- TlAgSe (space group P4/nmm): r²SCAN electronic contribution to the dielectric constant from r2SCAN 12.73
- Cs2 Li1 P1 S4 (space group No. 70): r²SCAN electronic contribution to the dielectric constant from r2SCAN 3.17
- Rb2NaAlSb2 (space group Ibam): r²SCAN electronic contribution to the dielectric constant from r2SCAN 6.45
- Cs2 Se3 (space group No. 36): r²SCAN electronic contribution to the dielectric constant from r2SCAN 4.76
- Br2 Cd2 Rb1 Sb1 (space group No. 115): r²SCAN electronic contribution to the dielectric constant from r2SCAN 5.16
- Ac2 O2 Te1 (space group No. 38): r²SCAN electronic contribution to the dielectric constant from r2SCAN 5.14
- Ag1 Cs1 H2 (space group No. 123): r²SCAN electronic contribution to the dielectric constant from r2SCAN 3.68
- β-Mg3As2: r²SCAN electronic contribution to the dielectric constant from r2SCAN 8.87
- Mg1 O3 Zr1 (space group No. 161): r²SCAN electronic contribution to the dielectric constant from r2SCAN 4.02
- chalcopyrite LiGaTe2: r²SCAN electronic contribution to the dielectric constant from r2SCAN 6.66
- Cl3 Y1 (space group No. 176): r²SCAN electronic contribution to the dielectric constant from r2SCAN 3.66
- Cu1 Na2 P1 (space group No. 63): r²SCAN electronic contribution to the dielectric constant from r2SCAN 8.92
- TiWO2(PO4)2 (space group P1): r²SCAN electronic contribution to the dielectric constant from r2SCAN 4.12
- Br1 Cd1 I1 (space group No. 186): r²SCAN electronic contribution to the dielectric constant from r2SCAN 4.35
- B1 K2 Na1 P2 (space group No. 127): r²SCAN electronic contribution to the dielectric constant from r2SCAN 4.55
- O4 Sr2 Ti1 (space group No. 123): r²SCAN electronic contribution to the dielectric constant from r2SCAN 4.62; vs experimental value: O4 Sr2 Ti1 (I4/mmm): electronic permittivity 4.5 (powder, infrared reflectivity fit)
- delafossite AgGaO2 (space group No. 166): r²SCAN electronic contribution to the dielectric constant from r2SCAN 5.54
- F5 K5 O6 Ti3 (space group No. 4): r²SCAN electronic contribution to the dielectric constant from r2SCAN 3.24
- In1 O6 Sb1 Zn2 (space group No. 146): r²SCAN electronic contribution to the dielectric constant from r2SCAN 4.30
- O2 Te1 (space group No. 43): r²SCAN electronic contribution to the dielectric constant from r2SCAN 4.53; vs experimental value: O2 Te1 (alpha, tetragonal paratellurite, P41212): electronic permittivity 5.38 (single crystal, along c, 300 K, FT-IR reflectance)
- Sr3WO6 (space group P21/c): r²SCAN electronic contribution to the dielectric constant from r2SCAN 3.91
- Ga1 Li1 O8 Rh4 (space group No. 216): r²SCAN electronic contribution to the dielectric constant from r2SCAN 6.58
- Ba2 F2 Ge1 S3 (space group No. 62): r²SCAN electronic contribution to the dielectric constant from r2SCAN 3.97
- S2 Se1 Sn3 (space group No. 198): r²SCAN electronic contribution to the dielectric constant from r2SCAN 10.16
- Tl2BaTe2 (space group P-3m1): r²SCAN electronic contribution to the dielectric constant from r2SCAN 7.64
- H1 Rb1 Te1 (space group No. 26): r²SCAN electronic contribution to the dielectric constant from r2SCAN 4.29
- RbBa4Sb3O (space group I4/mcm): r²SCAN electronic contribution to the dielectric constant from r2SCAN 6.94
- KNbSe2 (space group P63/mmc): r²SCAN electronic contribution to the dielectric constant from r2SCAN 11.01
- Ac1 O2 Rb1 (space group No. 166): r²SCAN electronic contribution to the dielectric constant from r2SCAN 3.42
- chalcopyrite AgAlS2 (space group I-42d): r²SCAN electronic contribution to the dielectric constant from r2SCAN 5.26
- Ag1 Bi1 P2 S6 (space group No. 149): r²SCAN electronic contribution to the dielectric constant from r2SCAN 5.54
- Cl2 K1 Tl1 (space group No. 123): r²SCAN electronic contribution to the dielectric constant from r2SCAN 3.30